Calculated properties

PBEsol run on ZrTiSi4 (Amm2), +1% uniaxial strain along [010] finished: volume = 15 Å³/atom
PBE+D3(BJ) run on WReS₃Se (#156) finished: volume = 18 Å³/atom
PBE run on cesium sodium selenide (Cs₅NaSe₃) (#189) finished: volume = 48 Å³/atom
MEAM (force field) run on osbornite (TiN), ε_[001] = +1%, uniaxial finished: volume = 10 Å³/atom; vs measured: unstrained TiN (Fm-3m): volume = 9.49 Å³/atom (diffraction)
PBE run on hafnium zirconium titanium nitride (HfZrTiN₃) (#187), (0001) in-plane biaxial strain of +0.5% finished: volume = 11 Å³/atom
rSCAN run on C₃Si (#115), (001) in-plane biaxial strain of -1% finished: volume = 8 Å³/atom
MACE-MPA-0 (machine-learned potential) run on InGaAl3N5 (R3m), -1% biaxial strain in the (0001) plane finished: volume = 12 Å³/atom
MACE-MPA-0 (machine-learned potential) run on Sr₂SbVO₆ (#123) finished: volume = 13 Å³/atom
PBE+D3(BJ) run on Ga₆Al₂TeSe₇ (#156) finished: volume = 25 Å³/atom
revPBE run on Li₂Ga intermetallic (#194) finished: volume = 17 Å³/atom; vs measured: Li2Ga (Cmcm): volume = 15.83 Å³/atom (diffraction)
PBE run on SnGe2Si3N8 (C2), -0.8% biaxial strain in the (001) plane finished: volume = 11 Å³/atom
MACE-MPA-0 (machine-learned potential) run on strontium tin titanium oxide (Sr₂SnTiO₆) (#123) finished: volume = 13 Å³/atom